Simulation summary

crystal	space group	lab value	functional	volume [Å³ per atom]
Bi2Te2S	R3m	Bi2Te2S (R-3m): volume = 32.29 Å³/atom (diffraction)	r2SCAN+rVV10	31.7